Simulation summary

RbScGeBr6 [P312] | GGA-PBEsol | lowest q = 0 optical phonon frequency ν_opt (minus sign if imaginary) 21.50 cm⁻¹
LaAuO [P4/nmm], (101) face, film 10.6 angstroms in thickness | GGA-PBEsol | electron affinity 3.4 eV
In4Hf2SnO12 [P1] | HSE | median optical excitation energy 10.19 eV
AlB2-type vanadium diboride [P6/mmm], neutral boron vacancy, periodic cell with 24 atoms | GGA-PBEsol | DOS near EF (about ±0.4 eV) 0.370 states/eV per atom
ordered Si0.5Ge0.5 [R3m], neutral silicon vacancy (site 5 of 8), silicon-rich, 48 atoms/cell | HSE (remark: doubtful: it includes the strain energy of another functional's geometry) | formation energy 3.4 eV
LaAuSi [P63/mmc] | HSE | DOS near EF (about ±0.4 eV) 0.383 states/eV per atom | VRH shear modulus G 48.73 GPa | aggregate Young's modulus Y (VRH) 124.6 GPa | C11 186.7 GPa | C12 63.71 GPa | C13 63.89 GPa
Nb5Si3 (pentaniobium trisilicide) [Fmmm], lead substitutional on niobium (4-fold site), substituted fraction x = 1/20 | GGA-PBEsol | DOS near EF (about ±0.4 eV) 0.464 states/eV per atom
Hf2TaIr [P4/mmm], (110) face, film 4.6 angstroms in thickness | r²SCAN | DOS near EF (about ±0.2 eV) 0.762 states/eV per atom
LaY2Pd9 [P4/mmm], scandium substitutional on yttrium, substituted fraction x = 1/4 | r²SCAN | unit-cell edge length a 4.119 Å | c-axis lattice parameter 12.29 Å | average nearest-neighbor distance at the 12-coordinate dopant site 2.849 Å | relative change in mean atomic volume -1.366 %
Ge2TeSe4S2 [Cm] | rev-vdW-DF2 | heat of formation -0.1 eV atom⁻¹
CuInTe2 [I-42d] | HSE | calculated largest spacing between adjacent energy levels near the Fermi level 0.978 eV | calculated energy gap between occupied and unoccupied states 0.978 eV; vs expt.: band gap 1.0 eV
ordered InP0.8As0.2 [R-3m], (11-20) face, film 5.8 angstroms in thickness | DFT-LDA (remark: doubtful: it includes the strain energy of another functional's geometry) | surface energy γ 0.9 J m-2
BaPd2Au [R-3m] | MACE-MPA-0 (machine-learned potential) | heat of formation -0.5 eV atom⁻¹
Ti2WB2, (100)-oriented slab, slab thickness of about 9 Å, indexed in the ordered cell, Ti atoms nearest the surface replaced with Sc | GGA-PBEsol | average distance from each atom to its closest neighbor 2.080 Å | out-of-plane distance between the outermost atoms 8.380 Å | dNN between a substituted site and the rest of the film 2.388 Å
hexagonal yttrium indium oxide [P63cm], bismuth substitutional on indium, substituted fraction x = 1/6 | HSE | ΔE_sub 2.1 eV
cubic titanium monocarbide, cadmium substitutional on titanium, substituted fraction x = 1/16 | r²SCAN+D3(BJ) | ΔE_sub 7.7 eV